With GW (G₀W₀@PBE), we obtain for Ga2TeSe (P3m1) ((0001) plane strained biaxially by +1.6%, remaining dimensions unchanged) a calculated lowest direct bandgap of 0.664 eV. When GaTe0.5Se0.5 (alloy, monoclinic, C2/m) is measured, the band gap is 1.8 eV (nanostructure, photoluminescence).
Calculations on SnGeS2 (Pmn21) with r²SCAN yield a calculated lowest direct bandgap of 1.420 eV.
With GGA-PBEsol, we obtain for GeSi2O6 (C222) (biaxial ε∥ = +1.2%, (001) plane) a calculated lowest direct bandgap of 4.652 eV.
With GW (G₀W₀@PBE), we obtain for Ga3AlP2As2 (Pmm2) ([001] axis strained uniaxially by +2%) a calculated lowest direct bandgap of 1.746 eV.
Calculations on HfGeTe4 (Cmc21) (+1.5% biaxial strain in the (010) plane) with HSE06@PBE yield a calculated lowest direct bandgap of 0.542 eV.
With GGA-PBEsol, we obtain for hexagonal GaN (biaxial ε∥ = +1.5%, (11-20) plane) a calculated lowest direct bandgap of 1.443 eV. Experiment gives unstrained GaN (wurtzite, P63mc) a band gap of 3.39 eV (298 K).
Calculations on Sc3TaO7 (C2221) with GGA-PBEsol yield a calculated lowest direct bandgap of 3.497 eV.
With HSEsol, we obtain for GeC3O8 (C2) (+1% uniaxial strain along [100]) a calculated lowest direct bandgap of 6.433 eV.
With LDA, we obtain for As2STe2 (R3m) (in the unit cell of Sb2STe2) a calculated lowest direct bandgap of 0.503 eV.
With HSE06@PBE, we obtain for PtPdSe4 (P21/c) (biaxial ε∥ = -1%, (010) plane) a calculated lowest direct bandgap of 1.255 eV.
With PBEsol0, we obtain for YScGa4N6 (Cm) a calculated lowest direct bandgap of 4.556 eV.
Calculations on SrZrO2I2 (P4mm) with GW (G₀W₀@PBE) yield a calculated lowest direct bandgap of 3.533 eV.
Calculations on Pb2ZrTiO6 (P4mm) with HSE yield a calculated lowest direct bandgap of 3.821 eV.
With GW (G₀W₀@PBE), we obtain for SnSi3 (P-4m2) a calculated lowest direct bandgap of 0.888 eV.
With AM05, we obtain for In2AlN3 (Immm) (in the unit cell of Sc2AlN3) a calculated lowest direct bandgap of 1.562 eV.
Calculations on TaVO5 (Cmcm) (at 4 gigapascals) with PBE0 yield a calculated lowest direct bandgap of 3.292 eV.
Calculations on CaSrZrSnO6 (F-43m) with HSE06@PBE yield a calculated lowest direct bandgap of 5.644 eV.
With HSE06@PBE, we obtain for a sheet of MoS2 a calculated lowest direct bandgap of 2.330 eV.
Calculations on a nanosheet of Sn3S2Se4 with HSE yield a calculated lowest direct bandgap of 1.575 eV.
With HSE, we obtain for Pb2SSe (R3m) a calculated lowest direct bandgap of 1.965 eV. Experimentally, PbS0.5Se0.5 (alloy, Fm-3m) has a band gap of 0.33 eV (300 K).
Calculations on Mg2SnGeO6 (R3) with HSE06@PBE yield a calculated lowest direct bandgap of 4.710 eV.
With HSE, we obtain for a sheet of TlGaTe2 a calculated lowest direct bandgap of 1.276 eV.
With PBE0@PBE, we obtain for zinc blende InP ((001) plane strained biaxially by +2%, remaining dimensions unchanged) a calculated lowest direct bandgap of 1.694 eV. Experiment gives unstrained InP (F-43m) a band gap of 1.34 eV (298 K).
With PBEsol0, we obtain for ScAlIn2O6 (R3) (-1.5% uniaxial strain along [0001]) a calculated lowest direct bandgap of 4.856 eV.